Simulation summary

Rb5FeO4 in Pmn21; r²SCAN; largest local spin magnetic moment μ_spin: 3.920 μB
ReSTe in P-6m2; PBE+D3(BJ); volume per atom: 20.2 Å3/atom; vs experimental value: ReSTe (F-43m): volume 21.11 Å³/atom (296 K, diffraction)